With MACE-MPA-0 (machine-learned potential), we obtain for YTaO4 in Cmmm, no. 65 (remark: without LO-TO splitting) a highest phonon wavenumber at q = 0 (without LO–TO splitting) of 771 cm⁻¹. As measured, YTaO4 (C2/c) has a highest zone-centre phonon of 825 cm⁻¹ (powder, Raman at room temperature).

Calculations on Bi2O2Se in I4/mmm with PBE (remark: without LO-TO splitting) yield a highest phonon wavenumber at q = 0 (without LO–TO splitting) of 417 cm⁻¹.

Calculations on Ni3Cd4 in C2/m with PET-OMat-S (machine-learned potential) (remark: without LO-TO splitting) yield a highest phonon wavenumber at q = 0 (without LO–TO splitting) of 228 cm⁻¹.

Calculations on HfZrGeTiO8 in I-4, no. 82 with PBEsol (remark: without LO-TO splitting) yield a highest phonon wavenumber at q = 0 (without LO–TO splitting) of 767 cm⁻¹.

Calculations on WNbS2Se2 in P3m1, no. 156 with rev-vdW-DF2 (remark: without LO-TO splitting) yield a highest phonon wavenumber at q = 0 (without LO–TO splitting) of 391 cm⁻¹.

Calculations on ZnGeN2 in P3m1 (+2.25% biaxial strain in the (0001) plane, other dimensions held) with PBEsol (remark: without LO-TO splitting) yield a highest phonon wavenumber at q = 0 (without LO–TO splitting) of 738 cm⁻¹. When unstrained ZnGeN2 (Pna21) is measured, the highest zone-centre phonon is 785.9 cm⁻¹ (single crystal, polarized micro-Raman).

Calculations on NbO in Pm-3m, no. 221 (+2% biaxial strain in the (001) plane) with PBE (remark: without LO-TO splitting) yield a highest phonon wavenumber at q = 0 (without LO–TO splitting) of 499 cm⁻¹.

With LDA, we obtain for ordered In2S2.5Se0.5 in C2, no. 5 (+0.5% uniaxial strain along [100]) (remark: without LO-TO splitting) a highest phonon wavenumber at q = 0 (without LO–TO splitting) of 336 cm⁻¹.

With PET-MAD-S 1.6 (machine-learned potential), we obtain for zinc blende ZnS (+0.75% shear strain between [001] and [110]) (remark: without LO-TO splitting) a highest phonon wavenumber at q = 0 (without LO–TO splitting) of 278 cm⁻¹. As measured, unstrained ZnS (F-43m) has a highest zone-centre phonon of 277.5 cm⁻¹ (16 K, Raman scattering).

Calculations on hexagonal-diamond Ge in P63/mmc (+0.5% uniaxial strain along [11-20]) with Tersoff (force field) (remark: without LO-TO splitting) yield a highest phonon wavenumber at q = 0 (without LO–TO splitting) of 330 cm⁻¹. As measured, unstrained Ge (4-layer polytype, P63/mmc) has a highest zone-centre phonon of 299 cm⁻¹ (powder, Raman).

With PBE, we obtain for a freestanding sheet of BN (remark: without LO-TO splitting) a highest phonon wavenumber at q = 0 (without LO–TO splitting) of 1346 cm⁻¹.

With PET-OMAD-S (machine-learned potential), we obtain for BiSbSTe2 in Cm, no. 8 (remark: without LO-TO splitting) a highest phonon wavenumber at q = 0 (without LO–TO splitting) of 217 cm⁻¹.

Calculations on Cd3MgS2Se2 in Cmm2 with PET-OMat-S (machine-learned potential) (remark: without LO-TO splitting) yield a highest phonon wavenumber at q = 0 (without LO–TO splitting) of 309 cm⁻¹.

Calculations on Zn2NBr in P3m1 with vdW-DF-cx (remark: without LO-TO splitting) yield a highest phonon wavenumber at q = 0 (without LO–TO splitting) of 588 cm⁻¹.

With RPBE, we obtain for ordered Mg0.5Zn0.5O in P3m1, no. 156 (+2.4% biaxial strain in the (0001) plane) (remark: without LO-TO splitting) a highest phonon wavenumber at q = 0 (without LO–TO splitting) of 498 cm⁻¹.

With PBEsol, we obtain for ordered KTa0.5Nb0.5O3 in P4/mmm, no. 123 (remark: without LO-TO splitting) a highest phonon wavenumber at q = 0 (without LO–TO splitting) of 820 cm⁻¹.

Calculations on Cu2CoAuP2 in Pmn2_1, no. 31 with PET-OMat-S (machine-learned potential) (remark: without LO-TO splitting) yield a highest phonon wavenumber at q = 0 (without LO–TO splitting) of 380 cm⁻¹.

Calculations on TiNbCN in P3m1, no. 156 with PET-MAD-S 1.6 (machine-learned potential) (remark: without LO-TO splitting) yield a highest phonon wavenumber at q = 0 (without LO–TO splitting) of 673 cm⁻¹.

With SevenNet-l3i5 (machine-learned potential), we obtain for RuNbO4 in Cmmm, no. 65 (remark: without LO-TO splitting) a highest phonon wavenumber at q = 0 (without LO–TO splitting) of 653 cm⁻¹.

Calculations on TaVS5 in I4mm, no. 107 with PET-OMat-S (machine-learned potential) (remark: without LO-TO splitting) yield a highest phonon wavenumber at q = 0 (without LO–TO splitting) of 475 cm⁻¹.

Calculations on WRu in P4/mmm, no. 123 with PBE (remark: without LO-TO splitting) yield a highest phonon wavenumber at q = 0 (without LO–TO splitting) of 205 cm⁻¹.

Calculations on In6AlP5As2 in I4mm, no. 107 with PET-OMAD-S (machine-learned potential) (remark: without LO-TO splitting) yield a highest phonon wavenumber at q = 0 (without LO–TO splitting) of 374 cm⁻¹.

With r2SCAN, we obtain for Ta2O5 in Cmmm (started as Cmmm) (remark: without LO-TO splitting) a highest phonon wavenumber at q = 0 (without LO–TO splitting) of 858 cm⁻¹.

Calculations on InBN2 in P-6m2 with LDA (remark: without LO-TO splitting) yield a highest phonon wavenumber at q = 0 (without LO–TO splitting) of 937 cm⁻¹.

Calculations on ordered W0.5Mo0.5S1.5Te0.5 in P3m1, no. 156 (-3% biaxial strain in the (0001) plane) with PBE+D3(BJ) (remark: without LO-TO splitting) yield a highest phonon wavenumber at q = 0 (without LO–TO splitting) of 465 cm⁻¹.

With Stillinger-Weber (force field), we obtain for CdZn5S5Se in P3m1 (remark: without LO-TO splitting) a highest phonon wavenumber at q = 0 (without LO–TO splitting) of 461 cm⁻¹.

Calculations on Ca2BiTaO6 in Pmm2, no. 25 with PBE (remark: without LO-TO splitting) yield a highest phonon wavenumber at q = 0 (without LO–TO splitting) of 792 cm⁻¹.

With SevenNet-l3i5 (machine-learned potential), we obtain for ScGaO3 in C2/m, no. 12 (remark: without LO-TO splitting) a highest phonon wavenumber at q = 0 (without LO–TO splitting) of 683 cm⁻¹.

Calculations on FeCoO3 in R-3, no. 148 with PET-OMat-S (machine-learned potential) (remark: without LO-TO splitting) yield a highest phonon wavenumber at q = 0 (without LO–TO splitting) of 667 cm⁻¹.

With SevenNet-l3i5 (machine-learned potential), we obtain for cubic perovskite PbTiO3 (remark: without LO-TO splitting) a highest phonon wavenumber at q = 0 (without LO–TO splitting) of 469 cm⁻¹. Experimentally, PbTiO3 (tetragonal perovskite, P4mm) has a highest zone-centre phonon of 626.8 cm⁻¹ (ceramic, 300 K, unpolarised Raman).

With WC, we obtain for C15 ScAl2 (+4.5% biaxial strain in the (001) plane, other dimensions held) (remark: without LO-TO splitting) a highest phonon wavenumber at q = 0 (without LO–TO splitting) of 420 cm⁻¹.

With WC, we obtain for TaPd3 in Pm-3m, no. 221 (remark: without LO-TO splitting) a highest phonon wavenumber at q = 0 (without LO–TO splitting) of 206 cm⁻¹.